We ran PBEsol on RuSe2 in #205 and found that its volume is 17.3 Å3/atom. When RuSe2 (Pa-3) is measured, the volume is 17.42 Å³/atom (diffraction).